{"compound": "Cs4BiMgCl3", "space_group": "#129", "method": "r²SCAN+rVV10", "V/N [Å³/atom]": 40.9}
{"compound": "GdLu3S6", "space_group": "R3", "observed": "GdLu3S6 (P21/m): volume 22.55 Å³/atom (diffraction)", "method": "PBE", "V/N [Å³/atom]": 24.6}
{"compound": "UZrN2", "space_group": "#166", "method": "PBE", "V/N [Å³/atom]": 13.2}
{"compound": "BaBi2O2F4", "space_group": "I4/mmm", "method": "HSEsol", "V/N [Å³/atom]": 16.0}
{"compound": "Cs4EuMgTe4", "space_group": "#23", "method": "PBE", "V/N [Å³/atom]": 49.8}
{"compound": "CuAuBr4", "space_group": "C2", "method": "r²SCAN+D4", "V/N [Å³/atom]": 29.8}
{"compound": "Ba2V3HP6O22", "space_group": "#2", "method": "r²SCAN+U", "V/N [Å³/atom]": 12.8}
{"compound": "Rb4Pb9", "space_group": "I4mm", "observed": "Rb4Pb9 (P21/m): volume 40.26 Å³/atom (diffraction)", "method": "PBE", "V/N [Å³/atom]": 45.3}